Calculated properties

With GGA-PBEsol, we obtain for the neutral point defect V_Si in cubic Sc4Si3 (I-43d, No. 220) (28 atoms per supercell) an electronic DOS in a window of about ±0.4 eV centered on the Fermi energy of 0.720 states/eV per atom. Calculations on the point defect Bi_Sn in tetragonal Sn2Pd9Hf (P4/mmm, No. 123) (sublattice concentration 1/4) with mBEEF yield an electronic DOS in a window of about ±0.4 eV centered on the Fermi energy of 0.263 states/eV per atom. Calculations on trigonal AlInSrGe2 (P3m1, No. 156) with HSE yield an electronic DOS in a window of about ±0.2 eV centered on the Fermi energy of 0.054 states/eV per atom. Calculations on the (001) surface of Tl2CdGeSe4 (I-42m) (6.7 Å film) with r²SCAN yield an E_vac − E_VBM of 5.6 eV. With r²SCAN, we obtain for the (10-11) surface plane of rhombohedral Zn7Ta6 (R-3m, No. 166) (8.5-Å-thick slab) a computed bandgap energy of 0.0 eV. Calculations on the (100) surface plane of orthorhombic Pt3Nb (Pmmn, No. 59) (4.6-Å-thick slab) with HSE yield an electronic DOS in a window of about ±0.2 eV centered on the Fermi energy of 0.620 states/eV per atom. With GGA-PBEsol, we obtain for Ta substituting for Zr (next to 12 Co, 1 Nb and 3 Zr) in Zr3NbCo8 (R3m) (16.7% Ta) an electronic DOS in a window of about ±0.4 eV centered on the Fermi energy of 1.318 states/eV per atom. With r²SCAN, we obtain for the point defect P_Si in hexagonal WSi2 (sublattice concentration 1/18) a length of lattice vector a of 4.576 Å, a lattice constant c of 6.630 Å, an average distance from the impurity site to the 10 nearest atoms of 2.618 Å and a relative change in mean atomic volume of 0.190 %. With HSE, we obtain for the (010) surface of Ga2Al3P4As (Imm2) (5.8 Å film) a computed Eg (direct) of 1.224 eV. Calculations on monoclinic GaZnAg3Mg (P21/m, No. 11) with PET-OMAD-S (machine-learned potential) yield an atomic volume of 17 Å^3/atom. With GGA-PBEsol, we obtain for the point defect Mo_Cr in hexagonal Ru3Cr (P-6m2, No. 187) (sublattice concentration 1/9) a ΔE_sub of -0.1 eV. Calculations on trigonal Ga2Mo3VC2 (P3m1, No. 156) with DFT-LDA yield an electronic DOS in a window of about ±0.2 eV centered on the Fermi energy of 0.675 states/eV per atom. Calculations on CoPd2 (Immm) with BLYP yield a magnetization M of 0.9 Bohr magnetons per atom. With r²SCAN, we obtain for the (110) surface plane of monoclinic Ba4SbBr5 (C2/m, No. 12) (14.2-Å-thick slab) an E_surf of 0.3 J m-2. With GGA-PBEsol, we obtain for a neutral Y-on-Ga antisite (next to 5 Ga) in YAuGa6 (P4/mmm) (32-atom cell, from the pure elements) a formation energy of 0.1 eV. In experiments on bulk CdSr2TeO6 (P21/c), the band gap is 3.8 eV (powder, diffuse reflectance). Calculations on the (010) surface plane of monoclinic CdSr2TeO6 (C2/m, No. 12) (8.6-Å-thick slab) with r2SCAN+D4 yield a computed Eg (direct) of 1.853 eV. With r²SCAN, we obtain for the point defect Cd_Ga (site 1 of 2) in trigonal GaMg2 (P31c, No. 159) (sublattice concentration 1/18) an electronic DOS in a window of about ±0.4 eV centered on the Fermi energy of 0.317 states/eV per atom. Calculations on the point defect As_S (site 2 of 2) in a sheet of Mo3S2Se4 (25% As-doped) with GGA-PBEsol yield a computed widest DOS gap near the Fermi level EF of 1.482 eV and a computed E_gap (HOMO-LUMO) of 0.000 eV. Calculations on Li4SnPbS4Se2 (Cm) with r²SCAN yield a direction-averaged hole mass mh (harmonic mean) of 0.832 mₑ and a ΔH_mix relative to Li2SnS2Se (Cmc21) and Li2PbS2Se (Cmc21) of -0.241 meV atom⁻¹. Calculations on tetragonal LaBa8 (I4/mmm, No. 139) with GGA-PBEsol (remark: without LO-TO splitting) yield a highest Γ-point phonon frequency of 69 cm-1. Calculations on the (11-20) surface of Cd2ZnSSe2 (P3m1) (10.3 Å film) with PET-OMat-S (machine-learned potential) yield an E_surf of 0.3 J m-2. With r²SCAN, we obtain for Zr substituting for La in MgLaSn (P-62m) (1 in 9) a length of lattice vector a of 7.910 Å, a lattice constant c of 4.626 Å, an average distance from the impurity site to the 11 nearest atoms of 3.393 Å and a relative change in mean atomic volume of -2.761 %. With r²SCAN, we obtain for the point defect Pt_Ir (site 1 of 2) in tetragonal Al2NiCoIr2Hf2 (P-4m2, No. 115) (sublattice concentration 1/8) (remark: doubtful) a length of lattice vector a of 4.377 Å, a lattice constant c of 6.230 Å, an average distance from the impurity site to the 8 nearest atoms of 2.704 Å and a relative change in mean atomic volume of 0.459 %. Calculations on the neutral point defect V_Rh in rhombohedral Cu5Rh (R32, No. 155) (24 atoms per supercell) with DFT-LDA yield an electronic DOS in a window of about ±0.4 eV centered on the Fermi energy of 0.472 states/eV per atom. Experimentally, undoped As2S5 (amorphous) has an optical gap of 2.2 eV (optical absorption edge). With HSE, we obtain for the point defect Te_S (next to 2 As) in orthorhombic As2S5 (Fdd2, No. 43) (3.33% Te-doped) a computed widest DOS gap near the Fermi level EF of 2.864 eV and a computed E_gap (HOMO-LUMO) of 2.864 eV. With GGA-PBEsol, we obtain for trigonal CrRbSe2 (P-3m1, No. 164) a magnetization M of 0.8 Bohr magnetons per atom. With r²SCAN, we obtain for cubic SnRu2Cr (Fm-3m, No. 225) (remark: not the ground state) an electronic DOS in a window of about ±0.4 eV centered on the Fermi energy of 0.327 states/eV per atom, a degree of spin polarisation around EF of 76.70 %, a highest spin moment of any atom of 2.576 μ_B and a μ_orb of the most magnetic element of -0.004 μ_B. Calculations on Ru3Ir8 (C2/m) with HISS yield a computed bandgap energy of 0.0 eV. With DFT-LDA, we obtain for the (110) surface plane of tetragonal Au4RhY5 (P4/mmm, No. 123) (5.0-Å-thick slab) a work function Φ of 2.9 eV. Calculations on the neutral point defect P_i in triclinic AlGaInP3 (P1, No. 1) (24 atoms per supercell) with GGA-PBEsol yield a computed widest DOS gap near the Fermi level EF of 0.600 eV and a computed E_gap (HOMO-LUMO) of 0.000 eV. Calculations on the point defect Sn_Si (3-fold site) in monoclinic NiRhScSi3 (C2/m, No. 12) (sublattice concentration 1/24) with PET-OMat-S (machine-learned potential) yield a ΔE_sub of 0.9 eV. With GGA-PBEsol, we obtain for the (001) surface plane of orthorhombic ZnCo6Ti5 (Immm, No. 71) (6.2-Å-thick slab) an E_surf of 2.3 J m-2.